compound & space group & case & lab value & theory & average volume per atom [A^3/atom] \\
\hline
ordered Mg$_{0.5}$Hg$_{0.5}$S & R3m & - & - & PET-MAD-S 1.6 (machine-learned potential) & 24.4 \\
B1 zirconium carbide & - & +1.5% uniaxial deformation along [001] & unstrained ZrC (Fm-3m): volume 12.98 Å³/atom (298 K, diffraction) & RPBE & 13.3 \\
cubic SrVO$_3$ & Pm-3m & antiferromagnetic order between adjacent (111) planes & SrVO3 (Pm-3m): volume 11.33 Å³/atom (diffraction) & PBE & 11.5 \\
WCu & P4/mmm & - & - & PET-OMAD-S (machine-learned potential) & 13.6 \\
HgZn$_5$S$_6$ & Pm & - & - & Stillinger-Weber (force field) & 20.7 \\
CuNiSeTe & R3m & under 4 GPa & - & PET-MAD-S 1.6 (machine-learned potential) & 17.2 \\
lithium hydroxide & R3m & -3% uniaxial deformation along [0001] & unstrained LiOH (P4/nmm): volume 9.08 Å³/atom (diffraction) & SevenNet-l3i5 (machine-learned potential) & 8.0 \\
CoAl$_7$ & P-6m2 & - & - & PBE & 15.4 \\
NaSb & P4/mmm & - & NaSb (P21/c): volume 29.80 Å³/atom (diffraction) & PET-OMat-S (machine-learned potential) & 26.3 \\
HfSnO$_4$ & Cmmm & +3% uniaxial deformation along [100] & - & rev-vdW-DF2 & 12.9 \\
Pb$_3$SnTi$_2$O$_9$ & P4mm & - & - & LDA+U & 12.6 \\
Fe3NiB4 & Cm & +1% uniaxial strain along [100] & - & PBE & 8.0 \\